B3LYP gives a neutral vacant N site (site 2 of 2) in BN [P6̄m2, No. 187] (36-atom cell) a calculated largest energy gap near the Fermi level of 3.331 eV, a calculated E_LUMO − E_HOMO of 1.234 eV, a net spin magnetic moment per cell of 1 μ_B and a highest spin magnetic moment among all atomic sites of 0.102 μ_B. Experimentally, undoped BN (P-6m2) has an optical gap of 6.04 eV (deep-UV cryogenic micro-photoluminescence of the exciton).
PET-MAD-S 1.6 (machine-learned potential) gives AlInGa₂SbAs₃ [Pm, No. 6] a K0 of 59 GPa.
DFT-r2SCAN predicts that B₃NP₂(100) [Imm2, No. 44] (6.0 Å film) has an average nearest-neighbor distance of 1.640 Å, a slab thickness between the outermost nuclei of 4.901 Å and a shortest interatomic contact of 1.452 Å.
HSE06@PBE predicts that the (100) surface of perovskite NaSbO3 [Pnma] (11.0 Å film) has a calculated smallest valence-to-conduction band gap at the same k-point of 2.535 eV. As measured, bulk NaSbO3 (ilmenite, R-3) has a band gap of 3.6 eV.
rSCAN gives a 2D slab of C (remark: doubtful) a vacuum work function of 4.3 eV.
PET-OMat-S+D3(BJ) (machine-learned potential) gives Ag substituting for Mg in MgZnSnGeO6 [R3] (1 in 4) a substitution energy E_sub of 6.8 eV.
DFT-PBE predicts that ordered Sn₀.₂₅Si₀.₂₅Ge₀.₅ [P3m1, No. 156] has a DOS within ~0.4 eV of EF of 0.075 states/eV per atom.
DFT-PBE gives bcc Fe [Im3̄m, No. 229] a DOS within ~0.2 eV of EF of 0.905 states/eV per atom, a ⟨vF⟩ of 4.102 10⁵ m/s, a degree of spin polarisation around EF of 48.68 % and a highest spin magnetic moment among all atomic sites of 2.165 μ_B. When Fe (Im-3m) is measured, the ordered moment is 2.2 μB (for Fe, polarized neutron diffraction).
r²SCAN+D4 predicts that MgO(110) [Fm3̄m, No. 225] (6.0 Å film) has an ionization potential of 4.9 eV. When MgO (Fm-3m) is measured, the ionisation energy is 6.7 eV (MIES).
PBE+D3(BJ) predicts that BaZrTe₆ [Amm2, No. 38] has a formation energy per atom of -0.7 eV atom⁻¹.
DFT-HSE06 gives an As-on-Te substitution in wurtzite MgTe [P6₃mc, No. 186] (1 in 18) a calculated largest energy gap near the Fermi level of 2.744 eV, a calculated E_LUMO − E_HOMO of 0.344 eV and a highest spin magnetic moment among all atomic sites of 0.250 μ_B. In experiments on undoped MgTe (β, wurtzite, P63mc), the band gap is 3.49 eV (direct).
WC gives the (001) surface of HfZrO4 [P21] (10.4 Å film) a conduction band minimum below the vacuum level of 0.9 eV.
rev-vdW-DF2 gives the (11-20) surface of Cd3S2Se [P3m1] (8.5 Å film) (remark: doubtful: it includes the strain energy of another functional's geometry) a specific surface energy of 0.4 J/m^2.
DFT-PBE predicts that Hf₅Te₄(001) [I4/m, No. 87] (5.7 Å film) has a DOS within ~0.2 eV of EF of 0.792 states/eV per atom.
DFT-PBE predicts that HfSiC₂(112̄0) [R3m, No. 160] (9.9 Å film) has a conduction band minimum below the vacuum level of 2.9 eV.
DFT-r2SCAN gives an In-on-Sn substitution in ordered Sn₀.₅Si₀.₅O₂ [Cmmm, No. 65] (1 in 4) a substitution energy E_sub of 2.1 eV.